Simulation summary

[GGA-PBEsol] monoclinic CuLaO3 (P21/c, No. 14), neutral vacancy on the Cu sublattice (VCu), periodic cell with 40 atoms: M_tot per cell = 3 μB, maximum local spin moment = 0.644 μB
[GGA-PBEsol] La2Ni2Ga (C2/c): density of states N(E) averaged over approximately E_F ± 0.2 eV = 0.701 states/eV per atom
[TASK] monoclinic CdPb4Se2Te3 (Cm, No. 8): calculated E_gap = 1.2 eV
[SevenNet-l3i5+D3(BJ) (machine-learned potential)] tetragonal AuK5I4 (I4/mmm, No. 139): Voigt–Reuss–Hill shear modulus = 3.88 GPa, Hill-averaged Young's modulus = 10.58 GPa, elastic modulus C11 = 18.12 GPa, elastic modulus C12 = 16.71 GPa, elastic modulus C13 = 3.81 GPa, elastic modulus C33 = 32.51 GPa
[r2SCAN meta-GGA] triclinic Pt7Sc3Si4 (P-1, No. 2), neutral Si antisite on the Pt site (SiPt) (next to 4 Si), periodic cell with 28 atoms: average outward relaxation of the first-neighbor shell around the defect = 0.073 Å, greatest distance moved by any host atom = 0.300 Å
[GGA-PBEsol] hexagonal CuKTe (11-20) (P63/mmc, No. 194), 11.0 Å thick: specific surface energy = 0.4 J m-2
[GGA-PBEsol] TaIrNiZn (I-4m2), Pt substituting for Ir, 1 in 8: density of states N(E) averaged over approximately E_F ± 0.4 eV = 0.605 states/eV per atom
[r2SCAN+D3(BJ)] tetragonal Ru3MoTi4 (P4/mmm, No. 123), Hf replacing Ti (HfTi) (next to 8 Ru), 1 of 16 replaced: substitution energy E_sub = 0.2 eV
[r2SCAN meta-GGA] monoclinic NiCo3Pt (Cm, No. 8): compression modulus = 221 GPa
[r2SCAN+SOC] monoclinic Ga2Zn3MgAu2Ca2 (C2, No. 5): density of states N(E) averaged over approximately E_F ± 0.4 eV = 0.402 states/eV per atom
[GGA-PBEsol] tetragonal GaCr4 (I4/m, No. 87) (remark: without LO-TO splitting): highest phonon wavenumber at q = 0 (without LO–TO splitting) = 344 cm^-1
[r2SCAN meta-GGA] rhombohedral GaV2C (11-20) (R-3m, No. 166), 8.7 Å thick: work function = 4.0 eV
[r2SCAN+SOC] tetragonal PdVNb6 (100) (I4/mmm, No. 139), 11.4 Å thick: density of states N(E) averaged over approximately E_F ± 0.2 eV = 1.032 states/eV per atom
[HSEsol] tetragonal ZnAu2At4 (101) (I-42m, No. 121), 11.4 Å thick: calculated minimum direct band gap = 1.816 eV
[r2SCAN meta-GGA] tetragonal NbYO4 (001), 8.2 Å thick: calculated E_gap = 4.2 eV [lab value: NbYO4 (C2/c): optical gap 4.4 eV (at an unstated temperature, from Tauc plots of transmittance, on a single crystal)]
[r2SCAN+rVV10] CuAg4 (Immm): density of states N(E) averaged over approximately E_F ± 0.4 eV = 0.262 states/eV per atom
[r2SCAN meta-GGA] hexagonal Ni5Si (10-10) (P-62m, No. 189), 7.3 Å thick: average nearest-neighbour interatomic distance = 2.367 Å, z_max − z_min of the slab's atomic positions = 5.995 Å, minimum interatomic distance = 2.337 Å
[GGA-PBEsol] tetragonal Ag2CaGeSi (100) (I4mm, No. 107), 4.3 Å thick: average nearest-neighbour interatomic distance = 2.546 Å, z_max − z_min of the slab's atomic positions = 3.124 Å, minimum interatomic distance = 2.388 Å
[revTPSS] cubic Rh3CaO4 (Pm-3n, No. 223), neutral vacancy on the O sublattice (VO), periodic cell with 32 atoms (remark: doubtful: the average over energy may be far from the value at the Fermi level itself, and can even change the other way): density of states N(E) averaged over approximately E_F ± 0.4 eV = 0.839 states/eV per atom
[HSE06+D3(BJ)] ZrTeHI (R3m), sheet, 4 layers: calculated E_gap = 0.0 eV
[vdW-DF-cx] monoclinic Ta2Zr3C5 (C2/m, No. 12): density of states N(E) averaged over approximately E_F ± 0.4 eV = 0.266 states/eV per atom
[SevenNet-l3i5 (machine-learned potential)] trigonal NiPt2Ru3 (11-20) (P3m1, No. 156), 8.1 Å thick: specific surface energy = 1.9 J m-2
[r2SCAN meta-GGA] tetragonal Ti4Hf3N7 (I4mm, No. 107): density of states N(E) averaged over approximately E_F ± 0.4 eV = 0.392 states/eV per atom
[r2SCAN+SOC] tetragonal W12AlNb2 (I4/m, No. 87): density of states N(E) averaged over approximately E_F ± 0.4 eV = 0.512 states/eV per atom, energy of mixing ΔE_mix (reference states: AlW4 and NbW4, both in space group I4/m) = 23.04 meV per atom